We ran r²SCAN on YPtGa6 (P4/mmm) and found that its E_f is -0.53 eV atom⁻¹.
When LaNiCuSn2 (P4/nmm, no. 129) is calculated with r²SCAN, the ε2 at 0.5 eV excluding the intraband (Drude) term is 50, the ε2 at 0.75 eV excluding the intraband (Drude) term is 26, the ε2 at 1 eV excluding the intraband (Drude) term is 17, the ε2 at 1.25 eV excluding the intraband (Drude) term is 14, the ε2 at 1.5 eV excluding the intraband (Drude) term is 14 and the ε2 at 2 eV excluding the intraband (Drude) term is 13.
We ran HSE06 on Sn3VBr8 (R-3m, no. 166) and found that its highest V on-site moment magnitude within atom-centered spheres is 2.62 μ_B.
We ran r²SCAN on Pt5Ge (P-1, no. 2) and found that its reflectivity at 450 nm is 56 %, its reflectivity at 550 nm is 61 %, its reflectivity at 633 nm is 65 % and its reflectivity at 650 nm is 66 %.
We ran r²SCAN on Sr2LaPd2 (P4/mbm, no. 127) and found that its real part of the dielectric function at 633 nm is -2.0 and its ε″(633 nm) is 16.
When HoO(NO3) (Pcca) is calculated with r2SCAN+rVV10, the electron effective mass along [100] is 7.8 mₑ, the electron effective mass me* along the c direction is 9.6 mₑ and the effective mass of electrons along the crystallographic b axis is 42 mₑ.
When Sr3LaV4O12 (I4/m, no. 87) is calculated with r2SCAN+U, the E_f is -3.05 eV atom⁻¹.
We ran HSE06 on Na3Fe(PO4)2 (C2/c) and found that its highest Fe on-site moment magnitude within atom-centered spheres is 4.10 μ_B.
Measurements on CuAlO2 (R-3m) find a quadrupole coupling of 56.24 MHz (for Cu, for ⁶³Cu, at 298 K, by nuclear quadrupole resonance). When 2H-copper aluminum oxide (P6_3/mmc, no. 194) is calculated with r²SCAN, the Vzz at the Cu nucleus is -7.53 ×10²¹ V/m², the EFG asymmetry parameter η at the Cu site is 0.00, the magnitude of e²qQ/h at the Cu site is 40.0 MHz, the Cu NQR frequency ν_NQR (highest line) is 20.0 MHz, the Vzz at the Al nucleus is 0.97 ×10²¹ V/m² and the EFG asymmetry parameter η at the Al site is 0.00.
When Ba3In4Sn4 (Immm) is calculated with r²SCAN, the dNN(Sn–Sn) is 2.93 Å, the NN In–Sn separation is 3.02 Å, the NN Ba–Sn separation is 3.59 Å and the NN Ba–In separation is 3.70 Å.
When Ni2In-type MnFeGe is calculated with r²SCAN, the lightness (L*) is 77, the a* is 0.00, the yellowness (b*) is 4 and the colour coordinate C* (CIELAB) is 4.
We ran r²SCAN on EuNi4B (P6/mmm, no. 191) and found that its logarithmic volume derivative of the magnetic moment is 0.28 and its B is 150 GPa.
When Zr9Mo4Co (P63/mmc) is calculated with r²SCAN, the Bader volume averaged over Zr sites is 18.6 Å³, the Bader volume averaged over Mo sites is 22.8 Å³ and the Bader volume averaged over Co sites is 22.5 Å³.
We ran r²SCAN on Ba2MgAu3Zn4 (P-4m2, no. 115) and found that its product of resistivity and electron mean free path along the least favourable axis is 28.3 ×10⁻¹⁶ Ω m².
When MgTa3B8 (P6/mmm, no. 191) is calculated with r²SCAN, the wavelength of the dip in R(λ) is 510 nm and the reflectance R(λ_dip) is 45 %.
We ran r2SCAN+rVV10 on BaCa2Ir (Cmcm, no. 63) and found that its unscreened Drude ħω_p is 2.73 eV, its smallest principal value of unscreened ħω_p is 2.53 eV, its lowest-energy plasmon is 8.79 eV, its plasmonic figure of merit −ε′/ε″ at 633 nm is 0.06, its percentage of solar radiation absorbed by an opaque slab is 50 % and its luminous transmittance T_lum for a 10 nm thin film is 34 %.
We ran r2SCAN+rVV10 shifted to the HSE06 gap on C2H12Br4HgN2O (P2_1/m, no. 11) and found that its refractive index extrapolated to infinite wavelength is 1.83, its high-frequency dielectric constant is 3.34, its 589 nm refractive index is 1.89, its birefringence in the long-wavelength limit is 0.077, its birefringence value (Δn) at λ = 589 nm is 0.087 and its Abbe number is 18.
We ran r²SCAN on MnRhIrGa (F-43m, no. 216) and found that its number of electrons in occupied 4s states per Ga atom is 1.2, its DOS-weighted average of E − EF over occupied Ga 4s states is -7.69 eV, its number of electrons in occupied 4p states per Ga atom is 2.4 and its DOS-weighted average of E − EF over occupied Ga 4p states is -4.33 eV.
When RhIn5 (Pmma, no. 51) is calculated with r²SCAN, the avg. Bader charge (Rh) is -0.95 e and the avg. Bader charge (In) is 0.19 e.
When Na2Cu(CO3)2·3H2O (P2_1/c, no. 14) is calculated with r2SCAN+rVV10, the effective mass of electrons is 20.00 mₑ.
When Ca2NpO5 (Cmcm, no. 63) is calculated with r²SCAN, the absolute local spin moment on Np including SOC is 0.91 μ_B.
We ran r2SCAN shifted to the HSE06 gap on Ra2RuF8 (C2/m, no. 12) and found that its refractive index extrapolated to infinite wavelength is 1.54, its high-frequency dielectric constant is 2.38, its 589 nm refractive index is 1.56, its birefringence in the long-wavelength limit is 0.049, its birefringence value (Δn) at λ = 589 nm is 0.054 and its Abbe number is 53.
When Ba3Gd2O5Br2 (I4/mmm) is calculated with r²SCAN, the valence-band separation Ev1 − Ev2 within the VBM spin channel is 0.00 eV.
We ran r2SCAN+rVV10 on Tl2HgHfCl6 (R3, no. 146) and found that its Bader volume averaged over Tl sites is 31.4 Å³, its Bader volume averaged over Hg sites is 46.9 Å³, its Bader volume averaged over Hf sites is 11.3 Å³ and its Bader volume averaged over Cl sites is 31.4 Å³.
We ran r²SCAN on La2NiIr3P4 (P-4m2, no. 115) and found that its saturation magnetization is 0.067 T and its DOS spin polarization at EF is -16 %.
We ran r2SCAN+rVV10 shifted to the HSE06 gap on K3Pr2TmTe6 (C2/m, no. 12) and found that its refractive index along c* at a wavelength of 589 nm is 2.60, its real part of the refractive index for E ∥ b at 589 nm is 2.94 and its real part of the refractive index for E ∥ a at 589 nm is 2.95.
We ran r²SCAN on Ta3Mn7FeAl (P3m1, no. 156) and found that its bulk modulus is 133 GPa.
We ran r²SCAN on Hf2Zr3TiN6 (C2/m) and found that its luminous transmittance T_lum for a 10 nm thin film is 62 %, its energy width ΔE of the hyperbolic window is 0.00 eV and its avg. Im ε_inter for λ from 800 to 2500 nm is 15.
When CaEr2S4 (Pnma) is calculated with r²SCAN (remark: 4f levels left out), the dE_g/dP is -47.8 meV/GPa, the calculated dE_g/d ln V is 3.34 eV, the calculated change in the smallest direct energy gap per unit volumetric strain is 3.34 eV and the B is 69.7 GPa.
When Y2Ga7 (P-3m1, no. 164) is calculated with r²SCAN, the PDOS(EF) of yttrium 4d orbitals per eV per atom of Y is 0.40, the PDOS(EF) of gallium 4s orbitals per eV per atom of Ga is 0.065 and the PDOS(EF) of gallium 4p orbitals per eV per atom of Ga is 0.17.
We ran r²SCAN on Mo2Rh6Pt (Fmmm) and found that its avg. Bader charge (Mo) is 0.97 e, its avg. Bader charge (Rh) is -0.22 e and its avg. Bader charge (Pt) is -0.61 e.
We ran HSE06 on LiBa4W2N7 (P2/c, no. 13) and found that its calculated Eg^dir is 3.10 eV, its calculated band gap with SOC is 3.01 eV and its calculated lowest direct energy gap with spin–orbit effects is 3.08 eV.